## PtZr₂S₃Se₃ in R3
vdW-DF-cx results
calculated smallest direct gap: 1.039 eV

## Y₂ScInAs₄ in I4̄m2
PET-MAD-S 1.6 (machine-learned potential) results
average volume per atom: 24 Å^3/atom

## Ti₃Sn in Cmcm, (001)-plane biaxial strain: -4.5%
r2SCAN meta-GGA results
average DOS within approximately ±0.2 eV of the Fermi level: 0.827 states/eV per atom
ΔE vs. the undeformed cell: 64.33 meV atom⁻¹
half-trace of the in-plane stress tensor (compression negative): -14.04 GPa

## Fe5Ni7 in Cmmm
DFT (PBEsol) results
formation energy: 0.0 eV/atom

## V₂Au in C2/m
HSE06 hybrid DFT results
average DOS within approximately ±0.2 eV of the Fermi level: 0.630 states/eV per atom

## Nb₃WC₂N₂ in P3m1
r2SCAN meta-GGA results
power reflection coefficient at 589 nm: 45.09 %
refractive index n (λ = 589 nm): 4.282
refractive index n (λ = 193 nm): 2.228
extinction coefficient κ (λ = 193 nm): 2.395

## defect chalcopyrite manganese gallium selenide, +1% uniaxial deformation along [001]
r2SCAN meta-GGA results
average volume per atom: 25 Å^3/atom
measured: unstrained MnGa2Se4 (I-4): volume = 24.76 Å³/atom (diffraction)

## GdHgAsO in P4/nmm
LDA+U+SOC results
magnetization M: 1.7 μB per atom

## TaV₂C₂ in R3̄m
r2SCAN meta-GGA results
average DOS within approximately ±0.2 eV of the Fermi level: 0.496 states/eV per atom

## BaPd₃Ge in Imma
r2SCAN meta-GGA results
average volume per atom: 22 Å^3/atom

## Ru₂FeAl in Fm3̄m
DFT-LDA results
remark: not the ground state
formation energy: -0.2 eV/atom

## Sr₂ZrPbO₆ in I4/m
r2SCAN meta-GGA results
formation energy: -2.7 eV/atom

## cubic perovskite potassium niobium oxide, under uniaxial strain of +1% in the [001] direction, other dimensions fixed
r2SCAN meta-GGA results
remark: doubtful: two programs disagree under PBEsol
extinction coefficient κ (λ = 193 nm): 0.452

## RbLi₂AsCl₆ in R3̄
DFT (PBEsol) results
remark: doubtful
hole conductivity effective mass (directional harmonic mean): 3.514 m_0

## VReTe₄ in Cm, under 4 GPa
rVV10 results
average DOS within approximately ±0.2 eV of the Fermi level: 0.487 states/eV per atom

## LaScPtNiZn₄ in Amm2
r2SCAN meta-GGA results
unit cell dimension a: 7.538 Å
lattice parameter b: 3.937 Å
c: 9.621 Å
volumetric mass density: 8.132 g/cm3
average nearest-neighbor distance ⟨d_NN⟩: 2.541 Å